Simulation summary

Crystal  Space group  System  Functional  Volume per atom [Å3/atom]  experiment
Ga5As2Sb3  Imm2  -  DFT (PBEsol)  26.1  -
K2InLiTeSe  I212121  -  r2SCAN meta-GGA  32.0  -
ordered Cs0.5K0.5LiO  Cm  -  DFT (PBEsol)  17.7  -
ScTiSnN  P63mc  -  MACE-MPA-0 (machine-learned potential)  15.7  -
Zn3Al  I4/mmm  -  PET-OMat-S (machine-learned potential)  15.5  -
Ga3AlAs3Sb  R3m  -  GAM  26.3  -
AlIn3P4  Cm  -  r2SCAN meta-GGA  24.3  -
ordered CsNi2Se1.5S0.5  Amm2  -  GAM  24.3  -
Ta2NiAl3  P63/mmc  at 20 GPa  DFT-LDA  13.0  -
ordered In0.2Al0.8As0.4Sb0.6  Cm  -2% uniaxial strain along [010]  PET-OMAD-S+D3(BJ) (machine-learned potential)  26.2  -
Nb5VIn2  I4/mmm  -  HSE06 hybrid DFT  18.2  -
Ga2In2N3As  Cm  -  DFT (PBEsol)  15.9  -
GeSi2  P-3m1  at 1.5 GPa  SCAN  20.5  -
ordered W0.5Mo0.5S1.75Se0.25  P3m1  -  PET-OMAD-S+D3(BJ) (machine-learned potential)  16.7  -
ordered Al1.5Ga0.5S2Te  Cm  -  PET-OMAD-S (machine-learned potential)  25.0  -
MgHfF6  R-3  -  DFT (PBEsol)  15.8  -
plumbous oxide (PbO)  P63mc  -  rev-vdW-DF2  23.0  PbO (P4/nmm): volume = 19.84 Å³/atom (diffraction)
zinc blende Si0.5Ge0.5  -  -  DFT (PBEsol)  21.2  -
ordered W0.75Mo0.25S0.75Se1.25  P3m1  -1% biaxial strain in the (0001) plane  rVV10  20.0  -
MgCd2S2Se  Imm2  -  DFT (PBEsol)  25.1  -
CaLaRh2  P4/mmm  -  PET-OMat-S (machine-learned potential)  21.8  -
Hf2PtSeS3Te2  Cm  -  r2SCAN+D3(BJ)  24.2  -
Tl2SbBi  I-42d  -  r2SCAN+rVV10  38.4  -
CrRh3  Pm-3m  -  DFT (PBEsol)  13.1  -